Calculated properties

Ru (ruthenium), (10-10) surface slab, with a thickness of about 9 Å
functional: PBE
calculated band gap: 0.00 eV

2H-tin disulfide in P-3m1, 2D form, 2L
functional: HSE06@PBE
calculated band gap: 2.31 eV
experiment: SnS2 (P-3m1): band gap = 2.27 eV (monolayer)

Ga4AlP2As3 in R3m, (11-20) surface, 3.9 Å film
functional: PBEsol
calculated band gap: 1.68 eV

CrNb2CN2 in Imm2
functional: r2SCAN
calculated band gap: 0.00 eV

TiGeSi in F222, (110) surface, 8.4 Å film
functional: PBEsol
calculated band gap: 0.00 eV

Si3C2Ge in I-4m2, (100)-oriented surface, 4.9 Å thick film
functional: PBE
calculated band gap: 0.00 eV

BiSb3Te6 in Pm, 2D form, 2L
functional: PBE+D3(BJ)
calculated band gap: 0.42 eV
experiment: bulk BiSb3Te6 (alloy, R-3m): band gap = 0.17 eV (FTIR absorption edge)

In2Sb2TeSe5, 2D form
functional: HSE06
calculated band gap: 1.13 eV

MgCdS2 in P3m1
functional: LAK
calculated band gap: 2.78 eV

rock salt lead selenide in Fm-3m, (110)-oriented surface, 17.4 Å thick film
functional: HSE06@PBE
calculated band gap: 0.97 eV
experiment: bulk PbSe (Fm-3m): band gap = 0.27 eV (approximate)

InGa5Te5Se, 2D form
functional: HSE06
calculated band gap: 2.01 eV

Sb, (0001) film, about 11 Å thick, with As for the outermost Sb
functional: HSE06
calculated band gap: 0.00 eV